DFT results

[mBEEF] zinc-blende gallium bismuthide: volume = 31.9 Å³ per atom
[DFT-PBEsol] orthorhombic K2AgSb (space group Cmcm, No. 63), -1.5% strain applied along the [100] axis: volume = 32.7 Å³ per atom [experiment: unstrained K2AgSb (C2221): volume = 33.97 Å³/atom (diffraction)]
[OFR2] rhombohedral Y2In2S (space group R-3m, No. 166), under biaxial strain of +2% in the (0001) plane: density of states within about 0.2 eV of the Fermi level = 0.634 states/eV per atom
[DFT-r2SCAN] MgLa2SiO6 (space group R-3): hole mass (harmonic mean over directions) = 1.788 m_e